First-principles data

Q: What does r2SCAN give for monoclinic NiMoSi$_{4}$ (No. 12)?
A: The density of states within about 0.4 eV of the Fermi energy is 0.268 states/eV per atom.

Q: What does PET-OMAD-S (machine-learned potential) give for hexagonal Ru$_{3}$LaSiGe (No. 194) (remark: doubtful: the cell and its end members may not have kept one structure)?
A: The formation energy referenced to the P6/mmm phases of LaRu$_{3}$Ge$_{2}$ and LaRu$_{3}$Si$_{2}$ is 8.006 meV per atom.

Task: estimate the bond-order (force field) result for Cd4Te3Se (P-43m).
Answer: highest zone-center phonon frequency of the computed cell 204.4 cm^-1 and formation energy referenced to the F-43m phases of CdTe and CdSe 9.449 meV per atom

Q: What does r2SCAN give for hexagonal VLaGe$_{3}$ (No. 194)?
A: The unit cell dimension a is 6.264 Å and the unit cell dimension c is 5.673 Å.
When it is measured, a = 6.259, c = 5.699 Å (polycrystal, powder X-ray diffraction).

Task: estimate the PBE result for a neutral Si vacancy (site 3 of 4) in Si4GeSn3 (R3m) (32-atom cell, from the pure elements).
Answer: formation energy E$_{f}$ 1.28 eV

Q: What does rev-vdW-DF2 give for rhombohedral Bi$_{2}$MnS$_{2}$Te$_{2}$ (No. 160)?
A: The heat of formation is -0.28 eV/atom.

Q: What does MS2 give for rhombohedral AlRu (No. 166)?
A: The density of states within about 0.4 eV of the Fermi energy is 0.712 states/eV per atom.

Task: estimate the LDA result for monoclinic InSc$_{3}$YN$_{5}$ (No. 8).
Answer: unit cell dimension a 10.60 Å, b-axis lattice constant 3.230 Å, unit cell dimension c 7.900 Å, mass density 5.736 g/cm^3, average nearest-neighbor distance 2.210 Å and mean separation ⟨d⟩ between indium and its 6 closest neighbors 2.323 Å